formula & space group & system & functional & result & experiment \\
\hline
Sr-Rh-Sn compound SrRh$_{2}$Sn$_{2}$ & I4/mmm, tetragonal & on the lattice of SrAg2Sn2 & PBEsol & c-axis resistivity–mean free path product 21.12 10⁻¹⁶ Ω m² & - \\
α-cobalt & P6$_{3}$/mmc, hexagonal & +2% uniaxial strain along [1-100], other dimensions held & PBEsol+SOC & density of electronic states g(E) within roughly 0.2 eV on either side of the Fermi level 0.870 states/eV per atom; maximum site-projected spin moment 1.601 μ_B; maximum absolute site-resolved orbital moment m$_{orb}$ 0.075 μ_B & unstrained Co (P63/mmc): ordered moment 1.71 μB (powder, for Co) \\
Sc-Mo compound ScMo$_{5}$ & C2/m, monoclinic & - & PBEsol & density of electronic states g(E) within roughly 0.2 eV on either side of the Fermi level 0.677 states/eV per atom & - \\
Y-Zn-Al compound YZn$_{3}$Al$_{4}$ & P4/mmm, tetragonal & - & PBEsol & E$_{form}$ -0.23 eV atom⁻¹ & - \\
WHf3Te8 & P-6m2 & - & rVV10 & B$_{0}$ 35 GPa & - \\
ordered Ga$_{0.25}$Al$_{0.75}$As$_{0.75}$Sb$_{0.25}$ & Cm, monoclinic & - & WC & calculated direct band gap 1.007 eV & - \\
LaRh$_{2}$B$_{2}$O & I4/mmm, tetragonal & - & vdW-DF3-opt1 & density of electronic states g(E) within roughly 0.2 eV on either side of the Fermi level 0.354 states/eV per atom & - \\
HfOHI & R-3m, rhombohedral & - & B1WC & calculated band gap 3.24 eV & - \\